We ran HISS+SOC on a K substitutional on Cs (K_Cs) in CsHO (space group Pnma) (substituted fraction x = 1/16) and found that its calculated largest energy gap near the Fermi level is 6.209 eV and its calculated ε(lowest unoccupied) − ε(highest occupied) is 6.209 eV. When ordered In₀.₄Al₀.₆P₀.₄As₀.₆ (space group Cm) is calculated with r²SCAN, the calculated largest energy gap near the Fermi level is 1.710 eV and the calculated ε(lowest unoccupied) − ε(highest occupied) is 1.710 eV. We ran GGA-PBEsol on a Si substitutional on B (Si_B) in BLaS₃ (space group C2/m) (substituted fraction x = 1/8) and found that its calculated largest energy gap near the Fermi level is 1.571 eV and its calculated ε(lowest unoccupied) − ε(highest occupied) is 0.000 eV. In experiments on undoped BLaS3 (Pna21), the band gap is 3.18 eV. When a neutral O vacancy (V_O) (site 1 of 4) in monazite-type CaO₄S (space group P2₁/c) (24-atom simulation cell) is calculated with DFT-LDA, the calculated largest energy gap near the Fermi level is 4.869 eV and the calculated ε(lowest unoccupied) − ε(highest occupied) is 4.869 eV. We ran HSE on a Mn substitutional on Si (Mn_Si) in 3C-CSi (space group F4̄3m) (substituted fraction x = 1/16) and found that its calculated largest energy gap near the Fermi level is 1.389 eV, its calculated ε(lowest unoccupied) − ε(highest occupied) is 0.000 eV, its total spin magnetic moment of the cell is 3 μ_B and its largest single-site spin moment (m_max) is 3.351 μ_B. In the lab, undoped CSi (3C, F-43m) shows a band gap of 2.36 eV (298 K). When an Y substitutional on Ba (Y_Ba) (8-fold site) in Ba₂O₅Sc₂ (space group P4/mmm) (substituted fraction x = 1/8) is calculated with SCAN, the calculated largest energy gap near the Fermi level is 2.116 eV and the calculated ε(lowest unoccupied) − ε(highest occupied) is 0.000 eV. We ran HSE06+D3(BJ) on SSeSi (space group P1̄) and found that its calculated largest energy gap near the Fermi level is 3.699 eV and its calculated ε(lowest unoccupied) − ε(highest occupied) is 3.699 eV. When chalcopyrite BeP₂Si is calculated with HSE, the calculated largest energy gap near the Fermi level is 1.848 eV and the calculated ε(lowest unoccupied) − ε(highest occupied) is 1.848 eV. We ran rVV10 on a neutral Pb antisite on the Te site (Pb_Te) (next to 3 K, 1 Pb and 2 Zr) in K₂PbTe₄Zr (space group P2/m) (32-atom simulation cell) and found that its calculated largest energy gap near the Fermi level is 0.294 eV and its calculated ε(lowest unoccupied) − ε(highest occupied) is 0.294 eV. We ran GGA-PBEsol on a neutral N vacancy (V_N) (site 5 of 8) in ordered In₀.₂₅Ga₀.₂₅Al₀.₅N (space group P3m1) (48-atom simulation cell) and found that its calculated largest energy gap near the Fermi level is 1.105 eV and its calculated ε(lowest unoccupied) − ε(highest occupied) is 0.000 eV. We ran HSE on AgF₂H (space group R3̄m) and found that its calculated largest energy gap near the Fermi level is 3.607 eV and its calculated ε(lowest unoccupied) − ε(highest occupied) is 3.607 eV. We ran HSE on a neutral K vacancy (V_K) in K₂Li₂O₄Pb (space group C2/m) (27-atom simulation cell) and found that its calculated largest energy gap near the Fermi level is 1.822 eV, its calculated ε(lowest unoccupied) − ε(highest occupied) is 1.066 eV, its total spin magnetic moment of the cell is 1 μ_B and its largest single-site spin moment (m_max) is 0.662 μ_B. When a Cl substitutional on S (Cl_S) in Cs₂Pt₃S₄ (space group Fmmm) (substituted fraction x = 1/16) is calculated with HISS (remark: doubtful), the calculated largest energy gap near the Fermi level is 1.139 eV. When a Zn substitutional on Ga (Zn_Ga) (site 3 of 3) in B₂Ga₃P₅ (space group R3m) (substituted fraction x = 1/9) is calculated with HSE (remark: doubtful), the calculated largest energy gap near the Fermi level is 1.059 eV, the total spin magnetic moment of the cell is 0.000 μ_B and the largest single-site spin moment (m_max) is 0.000 μ_B. When H₂MnO₅P (space group C2/c) is calculated with HSE12 (remark: not the ground state), the calculated largest energy gap near the Fermi level is 4.192 eV, the calculated ε(lowest unoccupied) − ε(highest occupied) is 4.192 eV and the largest single-site spin moment (m_max) is 3.505 μ_B. When an As substitutional on O (As_O) (next to 2 Ni and 1 W) in NiO₄W (space group P2/c) (substituted fraction x = 1/16) is calculated with HISS (remark: not the ground state), the calculated largest energy gap near the Fermi level is 1.989 eV, the calculated ε(lowest unoccupied) − ε(highest occupied) is 1.989 eV, the total spin magnetic moment of the cell is 7 μ_B and the largest single-site spin moment (m_max) is 1.788 μ_B. Experimentally, NiO4W (P2/c) has an optical gap of 3.0 eV (from a Tauc plot that assumes an indirect gap, at room temperature, by optical absorption, on a platelet of compacted powder).